* MgGe2Zn4O7 [R3m]: SOGGA theoretical band gap 0.39 eV
* TaW3CN3 [Pmm2], on the lattice of VW3CN3: DFT (r2SCAN) mean distance to the nearest neighbour 2.155 Å, mean distance from the Ta site to its 6 nearest neighbours 2.167 Å
* ordered Mg0.75Zn0.25Se0.5Te0.5 [Amm2]: r2SCAN+rVV10 electron effective mass 0.19 electron masses
* ErPdSb [F-43m]: hybrid DFT (HSE06) largest spin moment on one atom 3.019 μB
* ordered Sc0.25Ga0.5Al0.25N [Pmm2]: r2SCAN+D3(BJ) volume 11.7 Å³ per atom
* AlN [R3m], +1.6% uniaxial strain along [0001], other dimensions held: DFT (PBEsol) energy relative to the unstrained cell 3.330 meV/atom, uniaxial stress, positive in tension 6.503 GPa
* Ti2Pt2GePb [R3m]: B3LYP theoretical smallest direct gap 1.966 eV
* V2Co [I4/mcm]: DFT (r2SCAN) (remark: without LO-TO splitting) highest zone-center phonon 379 cm⁻¹
* FeCu4S4 [I-42m], at 3 GPa: r2SCAN+rVV10 volume 15.9 Å³ per atom
* Ru2GeAl [P4/mmm]: PET-OMat-S (machine-learned potential) volume 13.7 Å³ per atom
* GaAl3N2AsP [Cm]: DFT (PBEsol) formation energy -0.55 eV per atom
* GaHg2AgSeS3 [Cm]: DFT (r2SCAN) electron effective mass 0.07 electron masses
* Ag3Zr6TiHf2 [Cmmm]: hybrid DFT (HSE06) theoretical band gap 0.00 eV
* ThSrI6 [R-3]: DFT (r2SCAN) formation energy -1.79 eV per atom
* rock-salt SrO [Fm-3m], -1.6% uniaxial strain along [111]: DFT (r2SCAN) (remark: without LO-TO splitting) highest zone-center phonon 219 cm⁻¹; vs experimental value: unstrained SrO (Fm-3m): highest zone-centre phonon = 227 cm⁻¹ (infrared dielectric response)
* AlHf2N MAX phase: DFT (PBEsol) bulk modulus 164 GPa